Calculated properties

Within r2SCAN+SOC, a (010)-oriented PtSbSe surface [Pmn21] (20.7 Å thick layer) is found to have a WF of 4.4 eV.
Within rMS-RPBEl, Pb substituting for Tl (next to 3 S) in Tl3SCl [C2/m] (site fraction 1/18) is found to have a calculated widest DOS gap near the Fermi level E_F of 0.309 eV and a calculated electronic gap between occupied and empty levels of 0.000 eV.
Within PBEsol+DMFT, a (100)-oriented LaFeIrSi2 surface [I-4m2] (6.1 Å thick layer) is found to have a largest paramagnetic-state d-shell local moment at long times of 1.930 μ_B, a maximum instantaneous local moment of a d shell of 2.326 μ_B and a QP mass enhancement of 3.806.
a (100)-oriented CsTiSeS2 surface [P-1] (16.1 Å thick layer) was studied in GAM, where its ionization energy equals 4.8 eV.
a (001)-oriented alpha-TeVO4 surface [P21/c] (6.0 Å thick layer) was studied in HSE12, where its largest on-site spin moment equals 0.798 μ_B.
ordered Hf0.5Zr0.25Ti0.25Se2 [P1] was studied in r2SCAN+D3(BJ), where its unit-cell parameter a equals 3.715 Å, its b lattice parameter equals 6.429 Å and its cell parameter along the c axis equals 12.84 Å.
Fe substituting for Ru in Ru2Co [P-3m1] (site fraction 1/18) was studied in r2SCAN, where its unit-cell parameter a equals 2.647 Å, its cell parameter along the c axis equals 6.361 Å, its average distance from the impurity site to the 12 nearest atoms equals 2.642 Å and its change in cell volume per atom equals -0.388 %.
a (100)-oriented Mn5Ge surface [Cmmm] (3.7 Å thick layer) was studied in r2SCAN, where its near-Fermi-level density of states (DOS, window half-width ≈ 0.2 eV) equals 0.815 states/eV per atom, its spin polarization P close to the Fermi level equals -19.91 % and its largest on-site spin moment equals 3.476 μ_B.
Within r2SCAN, Ba2Au4In3Sb [P-4m2] is found to have a near-Fermi-level density of states (DOS, window half-width ≈ 0.4 eV) of 0.499 states/eV per atom.
Within r2SCAN, the neutral Ga self-interstitial in Y4PtGa3 [Cm] (32-atom supercell) is found to have a near-Fermi-level density of states (DOS, window half-width ≈ 0.4 eV) of 0.620 states/eV per atom.
A neutral vacancy on the Au sublattice in Sr2Pt3AuSi4 [P-4m2] (40-atom supercell) was studied in optB86b-vdW, where its near-Fermi-level density of states (DOS, window half-width ≈ 0.4 eV) equals 0.449 states/eV per atom.
Within PBEsol+DMFT, Sn substituting for vanadium in Ta5VCN5 [P3m1] (site fraction 1/4) is found to have a largest paramagnetic-state d-shell local moment at long times of 0.317 μ_B and a maximum instantaneous local moment of a d shell of 1.743 μ_B.
S substituting for N (site 3 of 5) in In3Ga2N5 [R3m] (20% S) was studied in PBEsol, where its calculated electronic gap between occupied and empty levels equals 0.000 eV.
Within PET-OMAD-S (machine-learned potential), a (110)-oriented Sc3CP surface [Cmcm] (10.0 Å thick layer) is found to have a γ_surf of 1.7 J/m².
The (100) surface of CuGa2AsTe2 [I-4m2] (10.4 Å film) was studied in HSE12s, where its electron affinity equals 4.0 eV.
Within PET-MAD-S 1.6 (machine-learned potential), Mg2PdAu3Zn10 [Cm] is found to have a polycrystalline transverse sound velocity of 1.840 km s⁻¹ and a Debye temperature Θ_D from the average sound velocity of 244.6 K.
Within HSE06, CaMg5Ag2 [Immm] is found to have a near-Fermi-level density of states (DOS, window half-width ≈ 0.2 eV) of 0.450 states/eV per atom.
A neutral Mn interstitial in MnSb2O6 [P-31m] (27-atom cell) was studied in PBEsol+SOC, where its cell spin magnetic moment equals 20 μ_B, its largest on-site spin moment equals 4.429 μ_B and its magnitude of the largest atomic orbital magnetic moment equals 0.001 μ_B.
Within r2SCAN, ordered CdSiAs0.5P1.5 [C2] is found to have an average high-frequency dielectric constant of 10.01 and a static refractive index n(0) averaged over directions of 3.164.
Within HISS+SOC, a (11-20)-oriented ordered In0.5Al0.5As0.5Sb0.5 surface [P3m1] (10.8 Å thick layer) is found to have a calculated E_g^dir of 1.714 eV.
Within PET-OMAD-S (machine-learned potential), a (100)-oriented LaPd2Ga2 surface [P4/nmm] (8.8 Å thick layer) is found to have a γ_surf of 1.0 J/m².
a (10-10)-oriented La3IrNi2Zn3 surface [P-62m] (12.3 Å thick layer) was studied in SevenNet-0 (machine-learned potential), where its γ_surf equals 0.8 J/m².
The (110) surface of La2IrPd [Fm-3m] (10.1 Å film) was studied in PBEsol, where its WF equals 2.7 eV.
a (11-20)-oriented KRuTeO6 surface [P312] (10.4 Å thick layer) was studied in HSE06 (remark: not the ground state), where its electron affinity equals 5.8 eV.
PtSn2Nb2S10 [Cm] was studied in rVV10, where its heat of formation equals -0.7 eV per atom.
Within r2SCAN, a neutral vacancy on the Zn sublattice (site 6 of 6) in Zn3S2Se [Pm] (pure-element reservoirs, 24-atom supercell) is found to have a formation enthalpy of 4.2 eV.
Within PBEsol, VNbMo2O10 [P4mm] is found to have a near-Fermi-level density of states (DOS, window half-width ≈ 0.4 eV) of 0.283 states/eV per atom, a spin polarization P close to the Fermi level of -1.82 % and a largest on-site spin moment of 0.409 μ_B.
Tl substituting for Hg in ordered Cd0.6Hg0.4S0.6Se0.4 [C2] (site fraction 1/6) was studied in PET-MAD-S 1.6 (machine-learned potential), where its substitution energy equals 0.1 eV.
SrAu2Zn2 [I4/mmm] was studied in r2SCAN, where its unit-cell parameter a equals 4.260 Å and its cell parameter along the c axis equals 11.75 Å.
P substituting for Si (site 7 of 7) in SiC [Cm] (7.14% P) was studied in HISS, where its near-Fermi-level density of states (DOS, window half-width ≈ 0.4 eV) equals 0.078 states/eV per atom.
A (100) film of AuCu2In4 (about 11 Å thick (on the ordered crystal's own axes), with Ag for the outermost In) was studied in PBEsol, where its mean nearest-neighbour distance equals 2.617 Å, its distance between the outermost atomic planes equals 9.525 Å and its distance from a substituent to the closest unsubstituted atom of the slab equals 2.577 Å.
Within r2SCAN, SrHfO3 [P4/mbm] is found to have a heat of formation of -3.7 eV per atom. In experiments on SrHfO3 (Pnma), the formation enthalpy is -3.697 eV/atom (298 K, Kubaschewski's thermochemical tables).